Computed values

- Sc3Mg4Al [P4mm]: r²SCAN calculated band gap 0.00 eV
- potassium trivanadate [P21/m]: HSE calculated band gap 3.47 eV [experimental value: band gap 1.91 eV (powder, diffuse reflectance)]
- HT-clinoenstatite magnesium metasilicate, neutral Vac_O defect, O-rich regime: r²SCAN E_form 6.00 eV
- NbGe [Immm], (121) surface plane: r²SCAN surface energy σ 1.67 J/m²
- Cs4PbCl6 [R-3c]: a search for hops corrected in HSE06 (with a learned potential, which alone relaxed some or all structures) HSE06 migration energy for vacancy-mediated Cl diffusion along the most favorable pathway 0.264 eV
- PbTiO4 [I41md]: r²SCAN+rVV10 calculated band gap 1.56 eV
- BaPd5Sn3 [Cmcm], (001) surface: r²SCAN work function Φ 3.01 eV
- ordered Hf0.25Ti0.75O2 [P2/c], (011) surface plane: r²SCAN surface energy σ 1.05 J/m²
- BaAuGa [P213], (201) surface: RPBE energy of adsorption of CO (GGA-RPBE) -0.55 eV
- CaFeO(AsO4) [P212121]: r²SCAN+U minimum site-exchange energy of two unlike atoms 1.90 eV
- CaCoOS [P63mc], (10-10) surface plane: r²SCAN+rVV10 surface energy σ 0.91 J/m²
- PbTi3O7 [P21/m]: r²SCAN shear modulus μ 73 GPa, Young's modulus 189 GPa
- barium pentatitanate [P21/c]: DD-r²SCANH with spin-orbit coupling calculated band gap 4.85 eV
- Sr3SnV12O32 [Cm]: r²SCAN+U heat of formation -2.52 eV atom⁻¹
- Ca3Mo2O7 [Cmc21]: r²SCANh magnetic moment 0.00 μB/atom
- TaRhP [Pnma]: r²SCAN density ρ 12.39 g/cm3, ΔE vs. competing phases 32 meV/atom, atomisation energy per atom 6.45 eV atom⁻¹, density of states at the Fermi level 0.56 per eV per atom